At the HSE06 level, Al3PAs2 in Pmm2 (on the lattice of Ga3PAs2) shows a calculated direct band gap of 2.037 eV.
According to r2SCAN+SOC, VPt in Pm-3m has a calculated electronic band gap of 0.00 eV.
At the MVS level, CrWCl6 in R-3 (remark: not the ground state) shows a calculated electronic band gap of 0.00 eV.
At the PBEsol level, Pd7In in I4/mmm (+3% uniaxial strain along [100]) shows a calculated electronic band gap of 0.00 eV.
According to PBEsol, TlCuHfSe3 in Cmcm has a crystallographic density Dx of 8.361 g/cm^3, an average distance from each atom to its closest neighbor of 2.591 Å, a lattice parameter along the a axis of 3.782 Å, a cell parameter along the b axis of 14.40 Å, a cell parameter along the c axis of 9.971 Å and a mean bond length between the Tl site and its 12 nearest neighbours of 3.434 Å. As measured, TlCuHfSe3 (Cmcm) has a = 3.831, b = 14.409, c = 10.124 Å (single crystal, single-crystal X-ray diffraction, on the paper's own axes).
According to MACE-MPA-0 (machine-learned potential), CoRh in Amm2 has an enthalpy of formation of 0.05 eV/atom.
At the vdW-DF-cx level, HfCdZn in P4/nmm (on the lattice of HfAgZn) shows a density of states within about 0.2 eV of the Fermi energy of 0.564 states/eV per atom.
According to HSE06, Ag3Pt5 in Amm2 (remark: doubtful) has a density of states within about 0.2 eV of the Fermi energy of 0.426 states/eV per atom.
At the r²SCAN level, Pb4SSe2Te in P2/m (+1.6% biaxial strain in the (001) plane) (remark: without LO-TO splitting) shows a highest optical phonon frequency at Γ of 160 cm^-1.
At the r²SCAN level, Ba3Au2Zn2As4 in P-3m1 (-1.5% uniaxial strain along [1-100]) shows a volume per atom of 26.1 Å3/atom.
At the evGW0@PBEsol level, KLi2F3 in Immm shows a calculated direct band gap of 11.74 eV.
According to HSEsol, BaAuSn in P63/mmc (-0.75% biaxial strain in the (11-20) plane) has a density of states within about 0.2 eV of the Fermi energy of 0.857 states/eV per atom, a strain energy of 0.169 meV per atom and an average in-plane stress (tensile positive) of -0.180 GPa.